Calculated properties

Within MACE-MPA-0 (machine-learned potential), Ta2Pb (space group I4/mmm) (-3.6% biaxial strain in the (110) plane, other dimensions held) (remark: without LO-TO splitting) is found to have a top zone-centre optical mode of 196 cm-1. Within optB88-vdW, Ru2Ir (space group P-6m2) is found to have a mean atomic volume of 14.1 Å³ per atom. ZrTi2ZnIn2 (space group I4/mmm) was studied in r2SCAN, where its mean atomic volume equals 18.7 Å³ per atom. NbRhCo2 (space group P4/mmm) was studied in r2SCAN (remark: doubtful: it includes the strain energy of another functional's geometry), where its E_f equals -0.13 eV atom⁻¹. wurtz-stannite CdAg₂SiS₄ was studied in r2SCAN, where its computed min. direct gap equals 1.518 eV. When it is measured, the band gap is 2.56 eV (powder, diffuse reflectance). Sn₂Au₂Ba (space group I4/mmm, No. 139) (+4.5% shear strain between [110] and [001]) was studied in AM05 (remark: doubtful: it relaxed to a cell whose proportions differ from the given one's by over 8%), where its lowest zone-center optical phonon frequency (negative if imaginary) equals 44.35 cm-1. Mo₅VGe₂ (space group P-4m2, No. 115) was studied in MS-B86bl, where its mean atomic volume equals 14.7 Å³ per atom. Au2CuZn (space group P4/mmm) was studied in MACE-MPA-0 (machine-learned potential) (remark: doubtful: it relaxed to a cell whose proportions differ from the given one's by over 8%), where its elastic constant C11 equals 123.9 GPa, its elastic constant C12 equals 128.6 GPa, its elastic constant C13 equals 123.1 GPa, its elastic constant C33 equals 137.0 GPa and its elastic constant C44 equals 50.00 GPa. Within PBEsol0, B2Ga2Al3P7 (space group R3m) is found to have a computed bandgap of 2.43 eV. PbInScI₆ (space group P312, No. 149) was studied in HSE06, where its crystal density equals 4.590 g/cm³, its average nearest-neighbor distance equals 3.005 angstrom, its a-axis length equals 7.922 angstrom, its cell parameter along the c axis equals 7.510 angstrom and its average first-shell bond length around the I site equals 2.899 angstrom. Al₃GaBP₅ (space group R3m, No. 160) (+2% biaxial strain in the (0001) plane, other dimensions held) was studied in PBEsol (remark: doubtful), where its ε(0) equals 11.8. Within r2SCAN, Ni₃Fe (space group I4/mmm, No. 139) (on the lattice of FePd3) is found to have an average nearest-neighbor distance of 2.723 angstrom and an average nearest-neighbor distance at the 12-coordinate Ni site of 2.730 angstrom. La4Ti4SiGeO18 (space group Cm) was studied in HISS (remark: doubtful: the cell and its end members may not have kept one structure), where its formation energy referenced to the C2/m phases of La₂Ti₂SiO₉ and La₂Ti₂GeO₉ equals -0.803 meV per atom. Within PBEsol+SOC, dicalcium cuprate (Ca₂CuO₃) (space group Immm, No. 71) is found to have an electronic density of states near the Fermi level (within about 0.4 eV) of 0.138 states/eV per atom. Within HSE06, GaLaAgCa (space group F-43m, No. 216) (remark: doubtful: it includes the strain energy of another functional's geometry) is found to have an E_f of -0.45 eV atom⁻¹. NiV (space group P2₁/m, No. 11) was studied in HSE12s, where its electronic density of states near the Fermi level (within about 0.2 eV) equals 0.836 states/eV per atom and its Fermi-surface average of vF equals 3.661 10⁵ m/s.